Crystal, Space group, Case, measured, Theory, Result
ZnBa2O2Cl2, C2/m, "neutral Zn monovacancy, 28 atoms per supercell", -, HSE06, calculated energy gap between occupied and unoccupied states 2.817 eV; total spin magnetic moment of the cell 2 Bohr magnetons; largest single-site spin moment (m_max) 0.926 Bohr magnetons
cesium cobalt phosphide (CsCo2P2), I4/mmm, "(100) facet, 12.7 Å thin film", -, PBEsol, magnetic moment per atom 0.1 μB per atom
Fe4MnB2P, Fmmm, "Cr dopant on a Mn site, 1 of 4 replaced", -, r2SCAN, density of states within about 0.4 eV of the Fermi energy 0.528 states/eV per atom; spin polarisation of the electronic states near the Fermi level -22.68 %; total spin magnetic moment of the cell 42.12 Bohr magnetons; largest single-site spin moment (m_max) 2.783 Bohr magnetons
intermetallic Ir2Co5, R-3m, "(11-20) facet, 3.9 Å thin film", -, PBEsol, WF 4.7 eV
intermetallic RhNiZn2, P4/mmm, "neutral Zn monovacancy, 32-atom supercell, referenced to the pure elements", -, r2SCAN, formation energy 2.7 eV
palladium zirconium tungsten selenide (PdZrWSe6), -, "neutral antisite W on the Se sublattice (site 3 of 6) in a sheet, 27-atom supercell, referenced to the pure elements", -, PBEsol, formation energy 3.1 eV
calcium zinc germanide (CaZnGe), P31m, -, -, TM, density of states within about 0.4 eV of the Fermi energy 0.150 states/eV per atom
rubidium silver oxide (RbAgO2), C2/c, "(100) facet, 16.3 Å thin film", -, HISS, ionization energy 7.0 eV
MgGeO3 ilmenite, -, "Zr dopant on a Mg site, 1 of 8 replaced", "undoped MgGeO3 (Pbca): optical gap = 5.68 eV (polycrystal, 295 K, diffuse reflectance)", HSE06, calculated widest gap in the density of states around E_F 2.740 eV; calculated energy gap between occupied and unoccupied states 2.704 eV
intermetallic CaYIrZn, C2, -, -, HSE06, volume per atom 23 A^3/atom
barium niobium oxide (Ba2Nb2O7), C2/m, "(110) facet, 12.4 Å thin film", -, PBEsol, E_vac − E_CBM 2.0 eV
indium gallium selenide (In5Ga3Se8), Pm, "neutral Se monovacancy (site 8 of 8), 32-atom supercell, referenced to the pure elements", -, rVV10, formation energy 2.0 eV